PBEsol run on Ag2Sn3 (P-3m1) finished: volume per atom = 23.8 Å^3/atom
MS0 run on Cs₂S (caesium sulfide) (Fm3̄m) finished: volume per atom = 45.7 Å^3/atom; vs expt.: Cs2S (Pnma): volume 39.93 Å³/atom (diffraction)
SCAN run on AlTe (aluminum monotelluride) (Fm3̄m), +0.75% uniaxial strain along [001] finished: volume per atom = 24.7 Å^3/atom
PET-OMat-S (machine-learned potential) run on PdIr (P6̄m2) finished: volume per atom = 14.8 Å^3/atom
r²SCAN run on MoV₂O₈ (Cmm2), -2.25% uniaxial strain along [010] finished: volume per atom = 13.2 Å^3/atom; vs expt.: unstrained MoV2O8 (Cmm2): volume 13.18 Å³/atom (diffraction)
PBEsol run on KCaScF6 (P-6) finished: volume per atom = 12.1 Å^3/atom
LDA run on Y2CuZnAs2O2 (P-4m2), +0.8% biaxial strain in the (110) plane finished: volume per atom = 16.0 Å^3/atom
OFR2 run on GaAl₂P₃ (R3) finished: volume per atom = 20.2 Å^3/atom
PET-OMat-S+D3(BJ) (machine-learned potential) run on GeBiTe₂Se (C2) finished: volume per atom = 30.8 Å^3/atom
PBEsol run on AlV (Cmmm) finished: volume per atom = 13.8 Å^3/atom
r²SCAN run on Mg₂TiO₄ (magnesium orthotitanate) (C2/m) finished: volume per atom = 11.6 Å^3/atom
PBEsol run on AlZnSc₂ (Fm3̄m) finished: volume per atom = 18.5 Å^3/atom
SevenNet-l3i5 (machine-learned potential) run on Al₃Ga₄P₃Sb₄ (R3m) finished: volume per atom = 25.7 Å^3/atom
SevenNet-l3i5 (machine-learned potential) run on Al₄CoLaGe₂ (R3̄m) finished: volume per atom = 19.9 Å^3/atom
r²SCAN+rVV10 run on GaAgNiSr (R3m) finished: volume per atom = 21.3 Å^3/atom
PET-OMAD-S (machine-learned potential) run on TaPt (Pmma) finished: volume per atom = 15.9 Å^3/atom